DFT results

Within r²SCAN+U, manganese trifluoride (space group P-1, #2) is found to have a spontaneous magnetization of 0.90 T. Ag2CrBr6 (space group P-1, #2) was studied in r²SCAN+U+rVV10, where its spontaneous magnetization equals 0.097 T and its spin polarisation P(EF) equals 82 %. Li2MgMn3O8 (space group P4_332, #212) was studied in r²SCAN+U, where its spontaneous magnetization equals 0.77 T. Experiment gives it a net moment of 0.643 μB/atom (roughly, at 1.8 K, by magnetisation measurements, on a polycrystal). Rh2Pt6Zn (space group C2/m, #12) was studied in r2SCAN meta-GGA, where its spontaneous magnetization equals 0.21 T and its spin polarisation P(EF) equals -2 %. V4CrMn5 (space group P4/mmm, #123) was studied in r2SCAN meta-GGA, where its spontaneous magnetization equals 0.13 T and its spin polarisation P(EF) equals 14 %. Within r²SCAN+U, Tl2UI4F2 (space group C2/m, #12) is found to have a spontaneous magnetization of 0.072 T. Within r2SCAN meta-GGA, Ni12Pt3Al (space group P4/mmm) is found to have a spontaneous magnetization of 0.57 T and a spin polarisation P(EF) of -68 %. Sc2MnPt9 (space group P4/mmm, #123) was studied in r2SCAN meta-GGA, where its spontaneous magnetization equals 0.29 T and its spin polarisation P(EF) equals 9 %. Within r2SCAN meta-GGA, ScMnRuSi2 (space group I-4m2, #119) is found to have a spontaneous magnetization of 0.43 T and a spin polarisation P(EF) of 44 %. Sr6Ca2Mn5Fe3O24 (space group P2, #3) was studied in r²SCAN+U, where its spontaneous magnetization equals 0.40 T and its spin polarisation P(EF) equals 73 %. Within r2SCAN meta-GGA, Y6CoSe5 (space group C2/m) is found to have a spontaneous magnetization of 0.040 T and a spin polarisation P(EF) of -100 %. Within r2SCAN meta-GGA, Co2NiPt6 (space group Fmmm, #69) is found to have a spontaneous magnetization of 0.68 T and a spin polarisation P(EF) of -50 %. Y4RhGa3 (space group Pmm2, #25) was studied in r2SCAN meta-GGA, where its spontaneous magnetization equals 0.048 T and its spin polarisation P(EF) equals 11 %. V3Cr3Ga2 (space group R32) was studied in r2SCAN meta-GGA, where its spontaneous magnetization equals 0.16 T and its spin polarisation P(EF) equals -13 %. Y4RuAl (space group C2/c) was studied in r2SCAN meta-GGA, where its spontaneous magnetization equals 0.025 T and its spin polarisation P(EF) equals -2 %. Within r2SCAN meta-GGA, Sc4CoAl3 (space group P4/mmm) is found to have a spontaneous magnetization of 0.056 T and a spin polarisation P(EF) of 24 %. Ce2EuS2F4 (space group I4/mmm, #139) was studied in r2SCAN meta-GGA, where its spontaneous magnetization equals 0.65 T and its spin polarisation P(EF) equals 95 %. Within r2SCAN meta-GGA, La8CoPt2 (space group C2/m) is found to have a spontaneous magnetization of 0.024 T and a spin polarisation P(EF) of 15 %. LiPaZrSe4 (space group Imma, #74) was studied in r²SCAN+rVV10, where its spontaneous magnetization equals 0.13 T and its spin polarisation P(EF) equals 80 %. Ba3RhN3 (space group P6_3/m, #176) was studied in r2SCAN meta-GGA, where its spontaneous magnetization equals 0.039 T and its spin polarisation P(EF) equals -27 %. V3CoRu2 (space group P4/mmm, #123) was studied in r2SCAN meta-GGA, where its spontaneous magnetization equals 0.37 T and its spin polarisation P(EF) equals 15 %. PbNb5Se8 (space group C2/m) was studied in r2SCAN meta-GGA, where its spontaneous magnetization equals 0.011 T and its spin polarisation P(EF) equals 10 %. Within r²SCAN+rVV10, C32H36Al2Cl2CrN2S2 (space group P-1, #2) is found to have a spontaneous magnetization of 0.059 T. FeCo7 (space group P4/mmm, #123) was studied in r2SCAN meta-GGA, where its spontaneous magnetization equals 2.07 T and its spin polarisation P(EF) equals -60 %. Within r2SCAN meta-GGA, MnIrP (space group Pnma) is found to have a spontaneous magnetization of 1.01 T and a spin polarisation P(EF) of -2 %. Within r2SCAN meta-GGA, NiPd8Pt2 (space group C2/m) is found to have a spontaneous magnetization of 0.31 T and a spin polarisation P(EF) of -47 %. V3Cr2Al2 (space group R-3m, #166) was studied in r2SCAN meta-GGA, where its spontaneous magnetization equals 0.15 T and its spin polarisation P(EF) equals 53 %. Fe2Ni3Ir (space group P2_1/m, #11) was studied in r2SCAN meta-GGA, where its spontaneous magnetization equals 1.50 T and its spin polarisation P(EF) equals -50 %. Within r²SCAN+rVV10, LiBaPu2Br8 (space group P2/m, #10) is found to have a spontaneous magnetization of 0.31 T and a spin polarisation P(EF) of 100 %. Fe3Au2 (space group I4/mmm, #139) was studied in r2SCAN meta-GGA, where its spontaneous magnetization equals 1.45 T and its spin polarisation P(EF) equals -37 %. SrNpVO6 (space group P312) was studied in r2SCAN meta-GGA, where its spontaneous magnetization equals 0.18 T. Ba12Cu5In (space group Immm, #71) was studied in r2SCAN meta-GGA, where its spontaneous magnetization equals 0.008 T and its spin polarisation P(EF) equals -6 %.